When CuTaAl6 intermetallic [P4/mmm, tetragonal] (keeping the TiTaAl6 lattice) is calculated with r²SCAN, the near-Fermi-level density of states (DOS, window half-width ≈ 0.2 eV) is 0.482 states/eV per atom.
We ran PBEsol on HSE06 bands + SOC on wurtzite CdS [P63mc] and found that its electron mobility averaged over all directions at 300 K is 384.3 cm² V⁻¹ s⁻¹, its electron mobility in the ab plane at 300 K is 386.9 cm² V⁻¹ s⁻¹, its electron mobility μe in the c direction at 300 K is 379.1 cm² V⁻¹ s⁻¹, its hole mobility at 300 K averaged over x, y and z is 23.76 cm² V⁻¹ s⁻¹, its basal-plane hole mobility at 300 K is 25.83 cm² V⁻¹ s⁻¹ and its c-axis hole mobility at 300 K is 19.62 cm² V⁻¹ s⁻¹. When it is measured, the electron mobility is 0.03 m²/(V s) (300 K, drift mobility, intrinsic), the electron mobility is 265 cm²/(V s) (in the basal plane, 295 K, drift mobility, time of flight), the electron mobility is 300 cm²/(V s) (hexagonal, 300 K), the hole mobility is 50 cm²/(V s) (wurtzite, 300 K), the hole mobility is 15 cm²/(V s) (in the basal plane, 295 K, drift mobility, time of flight) and the hole mobility is 50 cm²/(V s) (hexagonal, 300 K, highest reported).
When MgPb2Se3 (magnesium lead selenide) [P-3m1, trigonal] (+1.2% equibiaxial strain in (0001)) is calculated with PBEsol, the softest optical mode frequency at q = 0 (negative if unstable) is 50.26 cm-1, the directionally averaged lattice thermal conductivity κL at 300 K is 1.075 W m-1 K-1, the κL perpendicular to c at 300 K is 0.995 W m-1 K-1, the κph ∥ c at 300 K is 1.236 W m-1 K-1 and the mean κ_lat of the monoisotopic crystal at T = 300 K is 1.078 W m-1 K-1.
We ran LDA on HfZrS4 (hafnium zirconium sulfide) [P2/m, monoclinic] (-1.6% equibiaxial strain in (001)) and found that its calculated band gap is 0.6 eV.
We ran r²SCAN on LuNi4Sn intermetallic [Cmmm, orthorhombic] and found that its average volume per atom is 15 Å³ per atom. In the lab, LuNi4Sn (F-43m) shows a volume of 14.18 Å³/atom (diffraction).
We ran r²SCAN on Hf5In [P4/mmm] (on the lattice of Nb5In) and found that its product of resistivity and electron mean free path along the c direction is 25.69 10⁻¹⁶ Ω m².
When HfNi2P2 (hafnium nickel phosphide) [P-3m1, trigonal] is calculated with HSE06 (remark: without LO-TO splitting), the ω_max(Γ) is 377 cm-1.
We ran HSE06 on NiSiO3 [R-3] and found that its total magnetic moment per atom is 0.4 μB/atom.
When Cd2Sn2P3Sb [C2] (+1.5% biaxial strain in the (010) plane) is calculated with HISS, the calculated band gap is 1.1 eV.
We ran PBEsol on TiNb2C2 [Immm] and found that its near-Fermi-level density of states (DOS, window half-width ≈ 0.2 eV) is 0.476 states/eV per atom.
When CsAuH2 (cesium gold hydride) [R-3m, rhombohedral] is calculated with r²SCAN (remark: doubtful: it relaxed to a cell whose proportions differ from the given one's by over 8%), the heat of formation is -0.3 eV atom⁻¹.
We ran LAK on MnV4W intermetallic [F-43m, cubic] and found that its total magnetic moment per atom is 0.3 μB/atom.
We ran HSE06+BSE on MgInBr2Cl [P4/mmm] (+2% uniaxial strain along [110]) and found that its refractive index n at 589 nm with electron-hole interaction is 2.424.
We ran GW (G0W0 from HSE06) on AgAlSe2 [P3m1] (+1.5% uniaxial strain along [1-100]) and found that its calculated minimum direct energy gap is 2.321 eV. Experimentally, unstrained AgAlSe2 (chalcopyrite, I-42d) has a band gap of 2.55 eV.
We ran PBEsol on In4GaAs5 (indium gallium arsenide) [Imm2, orthorhombic] and found that its average volume per atom is 27 Å³ per atom.
When Sr2AsCl [R-3m, rhombohedral] ((0001) plane strained biaxially by +3%, remaining dimensions unchanged) is calculated with r²SCAN, the energy relative to the unstrained structure is 14.27 meV/atom and the mean in-plane stress σ∥ (positive = tensile) is 2.292 GPa.
When zinc-blende GaSb [F-43m, cubic] (at 1 GPa) is calculated with WC (remark: doubtful: the gap is so narrow that the bands may be crossed or inverted), the calculated band gap is 0.1 eV. When GaSb (ZnS type, F-43m) at ambient pressure is measured, the band gap is 0.7 eV (298 K).
When GeTiO4 [Cc, monoclinic] is calculated with r²SCAN (remark: without LO-TO splitting), the ω_max(Γ) is 1023 cm-1.
When CoNiSn4 intermetallic [P4/mmm, tetragonal] is calculated with HISS, the calculated band gap is 0.0 eV.
We ran SevenNet-0+D3(BJ) (machine-learned potential) on YLuPSbO8 [I-4m2, tetragonal] and found that its VRH shear modulus G is 52.85 GPa, its Hill-averaged Young's modulus is 141.1 GPa, its C11 is 238.3 GPa, its C12 is 69.79 GPa, its C13 is 95.73 GPa and its C33 is 300.7 GPa.
When CsNaLiTaS4 [I-4, tetragonal] (at 1 GPa) is calculated with PBEsol, the average volume per atom is 26 Å³ per atom.
We ran PBEsol on CsKAuAs (cesium potassium gold arsenide) [Ama2, orthorhombic] (remark: doubtful) and found that its orientationally averaged electronic relative permittivity εr,∞ is 7.476 and its directionally averaged long-wavelength refractive index is 2.734.
We ran rVV10 on KPtF6 (potassium platinum fluoride) [R-3, rhombohedral] and found that its near-Fermi-level density of states (DOS, window half-width ≈ 0.2 eV) is 1.256 states/eV per atom.
We ran MACE-MPA-0 (machine-learned potential) on Zr4Si2CN [P-3m1] (-1.5% biaxial strain in the (0001) plane) and found that its average volume per atom is 16 Å³ per atom.